Simulation summary

Compound; measured; Method; Mean atomic volume [Å^3/atom]
monoclinic indium germanate; volume 12.73 Å³/atom (300 K, diffraction); DFT (PBEsol); 13.1